compound, space group, system, method, remark, result, measured
orthorhombic ordered Ga0.6Al0.4N, "Imm2, #44", "Pb_Ga center (site 1 of 2), 1 out of 15", PBEsol, -, calculated widest gap near the Fermi level 1.697 eV; calculated gap between filled and empty levels 0.000 eV, "Ga0.6Al0.4N (alloy, wurtzite, P63mc): band gap 4.22 eV (film, 295 K, optical transmission)"
WO3, Pbcm, "S substituting for O (site 1 of 3), 1 in 24", PBEsol, -, calculated widest gap near the Fermi level 0.619 eV; calculated gap between filled and empty levels 0.619 eV, undoped WO3 (P21/c): band gap 2.7 eV (indirect)
monoclinic ordered Sc0.2In0.4Al0.4N, "Cm, #8", "Sc_Al⁰ center (site 2 of 2), cell size N_atoms = 30", optB88-vdW, -, calculated widest gap near the Fermi level 1.904 eV; calculated gap between filled and empty levels 1.904 eV, -
ZnTa2O6, P42/mnm, "Cr substituting for Zn, 1 in 4", r2SCAN, -, calculated widest gap near the Fermi level 1.499 eV; calculated gap between filled and empty levels 0.000 eV, undoped ZnTa2O6 (Pbcn): band gap 4.36 eV
tetragonal B4PAsSb2, "I-42m, #121", "Bi_Sb center, 1 out of 8", vdW-DF-cx, -, calculated widest gap near the Fermi level 0.689 eV; calculated gap between filled and empty levels 0.689 eV, -
monoclinic Ca5MnSe6, "C2/m, #12", "Se_i⁰ center, cell size N_atoms = 36", HSE06, -, calculated widest gap near the Fermi level 2.632 eV; calculated gap between filled and empty levels 2.632 eV; net spin moment of the cell 15 μB; largest spin moment on one atom 4.680 μB, -
monoclinic LaMnF5, "C2/c, #15", "V_F⁰ center (next to 1 La and 1 Mn), cell size N_atoms = 28", PBEsol, not the ground state, calculated widest gap near the Fermi level 1.214 eV; calculated gap between filled and empty levels 0.531 eV, -
rock-salt ZnO, Fm-3m, "Si substituting for Zn, 1 in 16", HSE06, -, calculated widest gap near the Fermi level 1.762 eV; calculated gap between filled and empty levels 0.000 eV, "undoped ZnO (wurtzite, P63mc): band gap 3.44 eV (low temperature)"
GeSi4C4Sn, I-4, "neutral Si-on-Sn antisite, 40-atom cell", HISS, -, calculated widest gap near the Fermi level 2.081 eV; calculated gap between filled and empty levels 2.081 eV, -
CaIrO3-type magnesium metasilicate, -, -, HISS, -, calculated widest gap near the Fermi level 8.638 eV; calculated gap between filled and empty levels 8.638 eV, "MgSiO3 (enstatite, Pbca): band gap 8.8 eV (300 K, normal-incidence specular reflectance)"
tetragonal YAgS2, "P-42_1m, #113", -, DD-PBE0, -, calculated widest gap near the Fermi level 2.209 eV; calculated gap between filled and empty levels 2.209 eV, -
LaTaN2O, Pbcm, "neutral O interstitial, 40-atom cell", r2SCAN, -, calculated widest gap near the Fermi level 1.791 eV; calculated gap between filled and empty levels 1.791 eV, "undoped LaTaN2O (C2/m): band gap 1.99 eV (powder, diffuse reflectance)"